Formula & Space group & Method & Remark & Result & experiment \\
\hline
TaIrGe & F-43m & r2SCAN & - & largest linear electro-optic coefficient 1.29 pm/V; maximum electro-optic figure of merit n³r 86.0 pm/V; largest electro-optic n³r normalised to the permittivity along the field 3.58 pm/V; optical refractive index 4.056 & - \\
benitoite-type TlGe$_{3}$TaO$_{9}$ & - & r2SCAN & without LO-TO splitting & ω$_{max}$(Γ) 988 cm⁻¹ & highest zone-centre phonon = 985 cm⁻¹ (powder, Raman) \\